Computed values

| crystal | symmetry | system | theory | remark | result | observed |
|---|---|---|---|---|---|---|
| O₃SnSr | Imma | - | GGA-PBE | - | average volume per atom 13.8 Å³ per atom | O3SnSr (Pnma): volume 13.13 Å³/atom (diffraction) |
| As₂Ge₂Te₅ | P3̄m1 | [112̄0] axis strained uniaxially by +1% | LDA | - | E_strained − E_unstrained 0.634 meV/atom; axial stress under uniaxial loading (tensile positive) 0.788 GPa | - |
| Au₅Ga | R32 | +2% biaxial strain in (112̄0), no Poisson relaxation | MACE-MPA-0 (machine-learned potential) | - | E_strained − E_unstrained 9.569 meV/atom; mean in-plane stress (negative in compression) 3.965 GPa | - |
| Mg₃O₈Zn₅ | Pm | -1% (001) biaxial strain | GGA-PBE | - | longest Mg bond length in the first coordination shell 2.006 Å; ε_⊥ (normal to the (001) plane) 1.307 % | - |
| Rb2AgSbCl6 | Fm-3m | on the lattice of Cs2AgSbCl6 | GGA-PBEsol | - | softest optical mode frequency at q = 0 (negative if unstable) -45.18 cm-1; average high-frequency dielectric constant 4.660; static refractive index n(0) averaged over directions 2.159; birefringence (n_e − n_o) 0.000 | - |
| AlN | - | freestanding sheet, strained -0.8% along both in-plane axes | HSE | - | theoretical E_g (direct) 4.871 eV | - |
| F₃MoN₃W | Cm | +2.4% biaxial strain in (100), no Poisson relaxation | PET-OMat-S (machine-learned potential) | - | E_strained − E_unstrained 12.19 meV/atom; mean in-plane stress (negative in compression) 4.592 GPa | - |
| rhombohedral Bi | R3̄m | - | GGA-PBE | doubtful: the k-mesh, or the interpolation on it, may be too coarse | density of states N(E) averaged over approximately E_F ± 0.2 eV 0.053 states/eV per atom | - |